Simulation summary

## KSm2Sb3Se8 (Pnma)
r2SCAN, of the electrons alone results
refractive index anisotropy (Δn): 1.070
index of refraction (n): 3.637

## Zr2Ba3Se3S4 (I4/mmm, #139)
r2SCAN, of the electrons alone, at long wavelengths results
refractive index anisotropy (Δn): 0.078
index of refraction (n): 2.764

## CaZn2P2 (P-3m1)
HSE06+D3, of the electrons alone, at long wavelengths results
refractive index anisotropy (Δn): 0.028
index of refraction (n): 3.005

## SrCaIBr3 (P21)
r2SCAN, of the electrons alone, at long wavelengths results
refractive index anisotropy (Δn): 0.019
index of refraction (n): 1.869

## BiCs3O4 (Pnma, #62)
r2SCAN, of the electrons alone, at long wavelengths results
refractive index anisotropy (Δn): 0.013
index of refraction (n): 1.753

## KBO2 (R-3c, #167)
r2SCAN, of the electrons alone, at long wavelengths results
refractive index anisotropy (Δn): 0.102
index of refraction (n): 1.534
experimental value: refractive index = 1.45 (hexagonal, at 589 nm, along c)

## HgThSbP (P3m1, #156)
HSE06, of the electrons alone, at long wavelengths results
refractive index anisotropy (Δn): 0.323
index of refraction (n): 3.970

## Ag2KAs (I4/mmm, #139)
r2SCAN, of the electrons alone, at long wavelengths results
refractive index anisotropy (Δn): 0.796

## InTlS2-II (R-3m, #166)
r2SCAN, of the electrons alone, at long wavelengths results
refractive index anisotropy (Δn): 0.391
index of refraction (n): 2.980
experimental value: InTlS2 (C2/c): refractive index = 2.56 (in the basal plane, 300 K, Wemple-DiDomenico fit to the index from reflection and transmission)

## HgLuRbSe3 (Cmcm, #63)
r2SCAN, of the electrons alone, at long wavelengths results
refractive index anisotropy (Δn): 0.487
index of refraction (n): 2.393

## KAs4O6I (P6/mmm, #191)
r2SCAN, of the electrons alone, at long wavelengths results
refractive index anisotropy (Δn): 0.382
index of refraction (n): 2.024

## CsPbClF2 (P4mm)
r2SCAN, of the electrons alone, at long wavelengths results
refractive index anisotropy (Δn): 0.195
index of refraction (n): 1.732

## BaN6 (C2/m, #12)
HSE06, of the electrons alone, at long wavelengths results
refractive index anisotropy (Δn): 0.464
index of refraction (n): 1.617

## PdP4S5 (Cm, #8)
r2SCAN, of the electrons alone, at long wavelengths results
refractive index anisotropy (Δn): 0.307
index of refraction (n): 2.634

## NaAs4O6Br (P-31m)
r2SCAN, of the electrons alone, at long wavelengths results
refractive index anisotropy (Δn): 0.353
index of refraction (n): 1.967

## RbAsF6 (R-3)
r2SCAN, of the electrons alone, at long wavelengths results
refractive index anisotropy (Δn): 0.012
index of refraction (n): 1.421

## WNbLiO6 (R3, #146)
HSE06, of the electrons alone, at long wavelengths results
refractive index anisotropy (Δn): 0.084
index of refraction (n): 2.160

## high-temperature monoclinic BiPO4
r2SCAN, of the electrons alone, at long wavelengths results
refractive index anisotropy (Δn): 0.109
index of refraction (n): 1.959

## Te7O12F4 (C2/c)
r2SCAN, of the electrons alone, at long wavelengths results
refractive index anisotropy (Δn): 0.068
index of refraction (n): 2.056

## ZrBr4 (I4/mmm)
r2SCAN, of the electrons alone, at long wavelengths results
refractive index anisotropy (Δn): 0.016
index of refraction (n): 2.189

## rhombohedral MoS2
r2SCAN, of the electrons alone, at long wavelengths results
refractive index anisotropy (Δn): 1.418
index of refraction (n): 3.443
experimental value: refractive index = 4.6 (3-layer polytype, at 760 nm, in the basal plane, s-SNOM imaging of waveguide modes); MoS2 (layered, uniaxial, P63/mmc): size of the birefringence = 1.34 (at 1550 nm, optically negative, spectroscopic ellipsometry)

## Sc2Te3 (Immm)
r2SCAN, of the electrons alone, at long wavelengths results
refractive index anisotropy (Δn): 0.260
index of refraction (n): 3.470

## KCl2F (P-6m2, #187)
HSE06, of the electrons alone, at long wavelengths results
refractive index anisotropy (Δn): 0.459
index of refraction (n): 1.502

## KNa2AgBr4 (I-4m2)
r2SCAN, of the electrons alone, at long wavelengths results
refractive index anisotropy (Δn): 0.016
index of refraction (n): 1.783